Formula, Symmetry, System, Method, Calculated band-gap energy [eV], experiment
CuInPd, P21/m, -, HSE06 hybrid DFT, 0.0, -
AcCuOTe, P4/nmm, +1% isotropic strain within the (001) plane, DD-RSH-CAM, 2.6, -
MoIn, P21/m, -, HSE06 hybrid DFT, 0.0, -
orthorhombic tridymite (silicon dioxide), C2221, -3% uniaxial deformation along [001], r2SCAN meta-GGA, 6.4, unstrained SiO2 (phase not stated): band gap = 9.0 eV (300 K)
Mg2ZnP2, P3m1, -, GLLB-SC, 2.0, -
RbK2TeH, P4/mmm, -, DD-r2SCANH, 4.5, -
NbCo2Ga, I4/mmm, -, DFT-LDA, 0.0, -
Ti8ZnCd, Cmmm, -, r2SCAN+SOC, 0.0, -
Cd4Cu4As3P, I4mm, -, HSE06 hybrid DFT, 0.0, -
Sr2As2O2S3, C2/m, -, RS-DDH, 1.8, -
FeCN2, P-6m2, -, DFT-LDA, 0.0, -
RbTaO3 (rubidium tantalate), Cmmm, -, MN15-L, 2.9, -
CsO2F2, C2/m, on the lattice of RbO2F2, HSE06 hybrid DFT, 0.0, -
LaNi2P2, I4/mmm, -1% isotropic strain within the (001) plane, v2-sregTM, 0.0, "unstrained LaNi2P2 (I4/mmm): band gap = 0 eV (metallic, no gap)"
SnTiSi2O7, C2, -, optB88-vdW, 1.8, -
HfSn2SSe5, P3m1, -, HSE06+D3(BJ), 1.3, -